First-principles data

Formula  Symmetry  System  Theory  Remark  Highest Γ-point phonon frequency [cm⁻¹]  experiment
Mo3Ni  Pm-3m  -  DFT-PBEsol  without LO-TO splitting  268  -
hcp elemental silver  -  at 4.5 GPa  DFT (LDA)  without LO-TO splitting  224  -
zincblende beryllium selenide  F-43m, No. 216  at 6 GPa  DFT-PBEsol  without LO-TO splitting  559  BeSe (F-43m): highest zone-centre phonon = 501 cm⁻¹ (film, Raman scattering)
vacancy-ordered double perovskite Cs2SnCl6  Fm-3m  -  DFT-PBEsol  without LO-TO splitting  292  highest zone-centre phonon = 308 cm⁻¹ (vacancy-ordered double perovskite, powder, Raman spectroscopy)
trigonal magnesium antimonide  -  -  PET-MAD-S 1.6+D3(BJ) (machine-learned potential)  without LO-TO splitting  256  -
AlB2-type HfB2  P6/mmm  at 2.5 GPa  PET-OMAD-S (machine-learned potential)  without LO-TO splitting  774  -
AgCd  Pm-3m  at 3 GPa  WC  without LO-TO splitting  148  -
rocksalt zirconium monocarbide  Fm-3m, No. 225  ε_biax = +1.5% in the (001) plane  PET-OMAD-S (machine-learned potential)  without LO-TO splitting  432  unstrained ZrC (Fm-3m): zone-centre TO phonon = 13 THz (zone-centre optical mode, TO and LO not distinguished)
Ge1 Mo1 Si1  Fdd2, No. 43  -  DFT-PBEsol  without LO-TO splitting  361  -
C2 Si1 Ta1  P-6m2, No. 187  -  PET-OMat-S (machine-learned potential)  without LO-TO splitting  710  -
B1 Ga1 P2  P-4m2, No. 115  -  DFT (LDA)  without LO-TO splitting  684  -
Au1 In1 O2  P63/mmc, No. 194  -  PET-OMAD-S (machine-learned potential)  without LO-TO splitting  646  -
ZnO  F-43m  at 4 GPa  DFT-PBEsol  without LO-TO splitting  407  ZnO (P63mc) at ambient pressure: highest zone-centre phonon = 551.7 cm⁻¹ (single crystal, 10 K, inelastic neutron scattering)
Al2 In1 P3  I-4m2, No. 119  -  DFT-PBEsol  without LO-TO splitting  428  -
B2 cobalt aluminide  -  -  DFT-PBEsol  without LO-TO splitting  343  -
Au1 Sn3  Pm-3m, No. 221  -  DFT-PBE  without LO-TO splitting  109  -